DFT results

crystal; symmetry; system; method; remark; result; experiment
rhombohedral LaBaNO; R3m; Sr atom occupying a La lattice site (Sr_La), 1 in 7; r2SCAN; -; "theoretical widest gap near the Fermi level 1.305 eV; theoretical gap between filled and empty levels 0.000 eV"; -
rhombohedral Sn2Pb2MgS5; R3m; Se atom occupying a S lattice site (Se_S) (site 3 of 5), 1 in 15; MN15; -; "theoretical widest gap near the Fermi level 1.656 eV; theoretical gap between filled and empty levels 1.656 eV"; -
rhombohedral Al4Ga3P2As5; R3m; -; HSE06; -; "theoretical widest gap near the Fermi level 1.723 eV; theoretical gap between filled and empty levels 1.723 eV"; -
ferroelectric LN; -; Si atom occupying a Li lattice site (Si_Li), 1 in 8; PBEsol; doubtful: the moment doesn't fit the electron count, so bands are partly filled on this k-mesh; "theoretical widest gap near the Fermi level 3.054 eV; theoretical gap between filled and empty levels 0.000 eV"; undoped LiNbO3 (R3c): band gap = 3.88 eV (UV absorption edge)
ScIn2AlN4; R3m; -; BEEF-vdW; -; "theoretical widest gap near the Fermi level 1.685 eV; theoretical gap between filled and empty levels 1.685 eV"; -
trigonal InSb (indium(III) antimonide); P3m1; Ca atom occupying an In lattice site (Ca_In), 1 in 18; HSE06; -; "theoretical widest gap near the Fermi level 0.336 eV; theoretical gap between filled and empty levels 0.000 eV"; undoped InSb (sphalerite, F-43m): band gap = 0.18 eV (at Γ)
tetragonal Al2S3 (aluminium sulphide); I41md; -; r2SCAN+D3(BJ)-ATM; -; "theoretical widest gap near the Fermi level 3.651 eV; theoretical gap between filled and empty levels 3.651 eV"; Al2S3 (P61): band gap = 4.1 eV
orthorhombic Ga2Na2GeS6; Fdd2; neutral S-site vacancy (V_S) (site 3 of 3), 44-atom cell; HSE06; -; "theoretical widest gap near the Fermi level 3.247 eV; theoretical gap between filled and empty levels 3.247 eV"; undoped Ga2Na2GeS6 (orthorhombic, Fdd2): band gap = 3.29 eV
cubic Li3TaO4 (trilithium tantalate); I-43m; -; GW (G0W0@r2SCAN); -; "theoretical widest gap near the Fermi level 6.832 eV; theoretical gap between filled and empty levels 6.832 eV"; Li3TaO4 (alloy, Fm-3m): band gap = 4.65 eV
monoclinic KHO; P21/c; -; SCAN+rVV10; doubtful: the cells may differ in a second way, such as a distortion that only some of them made, so their differences needn't come from the stated change; "theoretical widest gap near the Fermi level 4.270 eV; theoretical gap between filled and empty levels 4.270 eV"; -
2H-tungsten telluride; P63/mmc; -; DD-RSH-CAM; -; "theoretical widest gap near the Fermi level 1.154 eV; theoretical gap between filled and empty levels 1.154 eV"; WTe2 (1T' monolayer, Pmn21): band gap = 0.06 eV (monolayer, film, doped, ARPES)
hexagonal lanthanum(III) oxide; P-3m1; -; HSE06; -; "theoretical widest gap near the Fermi level 5.318 eV; theoretical gap between filled and empty levels 5.318 eV"; band gap = 6.0 eV (indirect, approximate)
monoclinic LaTaO4; P21/c; Cd substituting for Ta, 1 in 4; SCAN0; -; "theoretical widest gap near the Fermi level 2.310 eV; theoretical gap between filled and empty levels 2.184 eV; net spin moment of the cell 2.997 μB; largest spin moment on one atom 0.698 μB"; -
trigonal Zn7MgS5Se3; P3m1; -; LDA; -; "theoretical widest gap near the Fermi level 1.557 eV; theoretical gap between filled and empty levels 1.557 eV"; -
orthorhombic Cs4Ag2PBi; Amm2; neutral Bi-site vacancy (V_Bi), 32-atom cell; HSE06; -; "theoretical widest gap near the Fermi level 1.104 eV; theoretical gap between filled and empty levels 0.000 eV"; -
orthorhombic Si4CGe3; Pmm2; neutral Ge-site vacancy (V_Ge) (site 1 of 2), 32-atom cell; HISS; -; "theoretical widest gap near the Fermi level 0.554 eV; theoretical gap between filled and empty levels 0.554 eV"; -
škáchaite (CoCaC2O6); -; neutral Ca-on-Co antisite (Ca_Co), 40-atom cell; HSE06; -; "theoretical widest gap near the Fermi level 4.591 eV; theoretical gap between filled and empty levels 4.591 eV; net spin moment of the cell 9 μB; largest spin moment on one atom 2.716 μB"; -
rhombohedral Tl2AgNaF6; R3; In atom occupying a Tl lattice site (In_Tl) (6-fold site), 1 in 6; r2SCAN50; -; "theoretical widest gap near the Fermi level 6.718 eV; theoretical gap between filled and empty levels 6.718 eV"; -
orthorhombic TiNaCsO3; Cmcm; -; r2SCAN+D3(BJ)-ATM; -; "theoretical widest gap near the Fermi level 3.941 eV; theoretical gap between filled and empty levels 3.941 eV"; -
monoclinic VCa2O3; C2/m; neutral Ca-site vacancy (v_Ca), 48-atom cell; optB88-vdW; -; "theoretical widest gap near the Fermi level 0.879 eV; theoretical gap between filled and empty levels 0.000 eV"; -
tetragonal Si5C3; I-42m; Sb atom occupying a Si lattice site (Sb_Si) (4-fold site), 4% Sb; HSE06; -; "theoretical widest gap near the Fermi level 0.657 eV; theoretical gap between filled and empty levels 0.000 eV"; -
monoclinic RbC3O3 (dirubidium rhodizonate); C2/m; neutral He interstitial defect (He_i), 28-atom cell; HSE06; -; "theoretical widest gap near the Fermi level 2.789 eV; theoretical gap between filled and empty levels 1.498 eV"; -
MgSiO3; Imm2; neutral Mg-on-Si antisite (site 1 of 2), 30-atom cell; mTASK; -; "theoretical widest gap near the Fermi level 7.331 eV; theoretical gap between filled and empty levels 0.000 eV"; undoped MgSiO3 (enstatite, Pbca): band gap = 8.8 eV (300 K, normal-incidence specular reflectance)
Tl2TiFCl4; P4/mmm; Se substituting for Cl, 1 in 16; HSE06; -; "theoretical widest gap near the Fermi level 2.023 eV; theoretical gap between filled and empty levels 2.023 eV; net spin moment of the cell 3 μB; largest spin moment on one atom 0.757 μB"; -
monoclinic AuCuF5; C2/c; -; GW (G0W0@r2SCAN); -; "theoretical widest gap near the Fermi level 4.162 eV; theoretical gap between filled and empty levels 4.162 eV"; -
ZrGeO4; C2/c; -; LDA; -; "theoretical widest gap near the Fermi level 3.759 eV; theoretical gap between filled and empty levels 3.759 eV"; -
trigonal Bi4Sb2SeTe8; P3m1; neutral Te-site vacancy (V_Te) (site 2 of 8), 45-atom cell; rVV10; -; "theoretical widest gap near the Fermi level 0.314 eV; theoretical gap between filled and empty levels 0.314 eV"; -
Zn8SeTe7; Cm; -; PBEsol; -; "theoretical widest gap near the Fermi level 0.995 eV; theoretical gap between filled and empty levels 0.995 eV"; -
stannite Cu2ZnGeS4; I-42m; Te substituting for Zn, 1 in 5; HSE06; -; "theoretical widest gap near the Fermi level 1.584 eV; theoretical gap between filled and empty levels 1.584 eV"; undoped Cu2ZnGeS4 (stannite, I-42m): band gap = 2.25 eV (300 K, direct)
trigonal Zn3Cd5S7Se; P3m1; neutral Cd-site vacancy (V_Cd) (site 3 of 5), 48-atom cell; r2SCAN; -; "theoretical widest gap near the Fermi level 1.366 eV; theoretical gap between filled and empty levels 0.000 eV"; -
monoclinic Mg4Ba8AsO11; C2; -; r2SCAN; -; "theoretical widest gap near the Fermi level 1.630 eV; theoretical gap between filled and empty levels 0.000 eV"; -
stannite SnHgCu2S4; -; Ga atom occupying a Sn lattice site (Ga_Sn), 1 in 4; HSE06; -; "theoretical widest gap near the Fermi level 0.882 eV; theoretical gap between filled and empty levels 0.000 eV"; undoped SnHgCu2S4 (I-42m): band gap = 0.9 eV (powder, diffuse reflectance)